First-principles data

| crystal | space group | functional | mean atomic volume [Å³/atom] | experimental value |
|---|---|---|---|---|
| Ni2CoTi3Si3 | P3m1 | DFT-r2SCAN | 14.4 | - |
| germanium disulfide (GeS2) | Fd-3m | DFT-PBEsol | 19.1 | GeS2 (I-42d): volume = 22.88 Å³/atom (diffraction) |